Calculated properties

formula, space group, case, functional, cell volume per atom [Å³ per atom], measured
GeScSbSe, "P3m1, no. 156", -, r2SCAN+D3(BJ), 30.0, -
Ti6Al2O, "Fm-3m, no. 225", -, MS2, 14.9, -
Ga2AlPSb2, "P3m1, no. 156", +2% biaxial strain in the (10-10) plane, PET-OMat-S (machine-learned potential), 27.8, -
TiWPtAl3, Amm2, -2% uniaxial strain along [010], hybrid DFT (HSE06), 14.9, -
Al4GaN5, Immm, -, AM05, 8.5, -
InAl2NAs2, Imm2, -, hybrid DFT (HSE06), 19.6, -
monoclinic HfO2, "P21/c, no. 14", -, hybrid DFT (HSE06), 11.4, volume 11.53 Å³/atom (diffraction)
Y2Co4SiGeAs2, Amm2, -, PET-OMat-S (machine-learned potential), 15.5, -
HfTi3Sn2C6, "P3m1, no. 156", -, DFT-PBEsol, 14.3, -
W6RhNi, "Pm-3, no. 200", -, DFT (r2SCAN), 15.0, -
ZnInGaTe2S2, "P1, no. 1", -, PET-MAD-S 1.6 (machine-learned potential), 27.2, -
LaAl3, "Pm-3m, no. 221", -, DFT (r2SCAN), 21.9, -
Au5SiP, "P4/mmm, no. 123", -, DFT (r2SCAN), 17.8, -
Pd2Ni4ZnCd5, "I4/mmm, no. 139", at 6 GPa, DFT-PBEsol, 14.1, -
Ti2NbGeSi5, C2, -, PET-MAD-S 1.6 (machine-learned potential), 14.4, -
RbY2TlS4, P-6m2, -, DFT-PBEsol, 25.7, -
Cu5Mg, "R32, no. 155", -, SOGGA, 12.2, -
CoPdAg2In, P3m1, +0.8% biaxial strain in the (0001) plane, DFT-PBEsol, 17.7, -
InAl2GaAsP3, "Pm, no. 6", -, r2SCAN+D4, 22.1, -
InGa5AlSb7, R3m, -, r2SCAN+SOC, 29.8, -
LuPb, "Cmcm, no. 63", -, HISS, 27.5, -
Zn3HgSe2STe, Pm, -, PET-OMat-S (machine-learned potential), 25.9, -
SnPtS2Te2, "P3m1, no. 156", -1% biaxial strain in the (0001) plane, HSE06+D3(BJ), 23.4, -
AgHg2GaSe3S, "Cm, no. 8", -, r2SCAN+rVV10, 25.7, -
CsPbBiBr6, P312, -, DFT (r2SCAN), 44.9, -
Pb3CdSn2Te6, "Amm2, no. 38", -, hybrid DFT (HSE06), 32.8, -
HfZr2N, "C2, no. 5", -, MS-PBEl, 17.9, -
Mg2OS, Pmmn, at 6 GPa, vdW-DF2, 14.0, -
HgBiOSe, "C2, no. 5", -, DFT-PBEsol, 21.8, -
InGa4N5, "I-4, no. 82", -, DFT-PBEsol, 12.1, -
AgCu2Ti, I-4m2, -, PET-OMat-S (machine-learned potential), 14.5, -
CdCu2SiSe4, "I-42m, no. 121", -, r2SCAN+rVV10, 22.1, -